Formula & Space group & Case & Method & Remark & Result & expt. \\
\hline
Na2K3RbAs2 & P3m1 & - & N12-SX & - & theoretical E$_{g}$^dir 0.667 eV; hole conductivity effective mass (directional harmonic mean) 0.838 m0 & - \\
Zr$_{4}$NiSn & I422, no. 97 & - & GGA-PBEsol & - & cell volume per atom 20.1 Å³/atom & - \\
Zn$_{6}$S$_{3}$Te$_{2}$Se & C2, no. 5 & - & Stillinger-Weber (force field) & - & shear sound speed (polycrystalline) 2.655 km/s; θ$_{D}$^el 309.9 K & - \\
K$_{2}$CdTiO$_{4}$ & I-4, no. 82 & - & MACE-MPA-0 (machine-learned potential) & doubtful: it relaxed to a cell whose proportions differ from the given one's by over 8% & lowest ω$_{opt}$(Γ) (< 0 if imaginary) 72.29 1/cm & - \\
MgZn2Se3 & P31m & - & PET-OMAD-S+D3(BJ) (machine-learned potential) & - & lowest ω$_{opt}$(Γ) (< 0 if imaginary) 44.62 1/cm; mean κ$_{lat}$ (T = 300 K) 7.499 W/m·K; κ$_{L}$ perpendicular to c at 300 K 7.480 W/m·K; lattice thermal conductivity κ$_{L}$ along c at 300 K 7.538 W/m·K; Tr(κ$_{L}$)/3 at 300 K with zero isotopic mass variance 7.719 W/m·K & MgZn2Se3 (alloy, P63mc): thermal conductivity = 2.287 W/(m K) (295 K, photopyroelectric calorimetry) \\
Cu$_{2}$Al & P-3m1, no. 164 & - & r²SCAN & - & a 4.115 angstrom; lattice constant c 5.044 angstrom; crystal density 6.916 g cm⁻³; average nearest-neighbor distance 2.493 angstrom & - \\
Ni$_{2}$GaSi & P6$_{3}$/mmc, no. 194 & - & vdW-DF2 & - & formation enthalpy -0.08 eV per atom & - \\
TlF & P4/nmm & at 1 GPa & vdW-DF3-opt2 & - & theoretical E$_{gap}$ 2.74 eV & - \\
HfPtPd2 & P4/mmm & - & r2SCAN+rVV10 & - & mean density of states in a window of roughly ±0.2 eV centred on E$_{F}$ 0.141 states/eV per atom & - \\
Hf3WC4 & Pm-3m & - & r²SCAN & - & cell volume per atom 11.8 Å³/atom & - \\
LiIn$_{2}$PS$_{2}$ & I-4m2, no. 119 & - & GAM & - & electron effective mass 0.19 m0 & - \\
Sc$_{3}$AlN$_{4}$ & Pm-3m, no. 221 & - & WC & - & cell volume per atom 10.6 Å³/atom & - \\
BaAg2SnS4 & I222 & - & GW (G0W0@HSE06) & - & theoretical E$_{g}$^dir 2.511 eV & - \\
WMoSe4 & R3m & on the lattice of WMoS4 & DFT-LDA & - & theoretical E$_{gap}$ 0.41 eV & Mo0.5W0.5Se2 (monolayer, P63/mmc): optical gap = 1.57 eV (monolayer, 300 K, photoluminescence) \\
W$_{2}$InSi$_{3}$ & P4mm, no. 99 & - & PET-OMat-S (machine-learned potential) & - & cell volume per atom 15.4 Å³/atom & - \\
CaZnLaAg & P4mm, no. 99 & - & r2SCAN+SOC & - & formation enthalpy -0.28 eV per atom & - \\